{"compound": "CdV3O7", "space_group": "Pnma", "method": "HSE06", "calculated least direct gap [eV]": 3.45}
{"compound": "vesignieite BaCu3V2O8(OH)2", "space_group": "C2/m", "method": "HSE06", "calculated least direct gap [eV]": 3.60}
{"compound": "Al2VO(BO3)2", "space_group": "R32", "method": "r²SCAN+U", "calculated least direct gap [eV]": 2.70}
{"compound": "SiO2", "space_group": "Pmmn", "method": "HSE06", "calculated least direct gap [eV]": 7.29, "calculated band gap with spin-orbit coupling [eV]": 7.29, "experiment": "SiO2 (P42/mnm): optical gap = 8.75 eV (single crystal, 290 K, optical absorption threshold); SiO2 (phase not stated): band gap = 9.0 eV (300 K)"}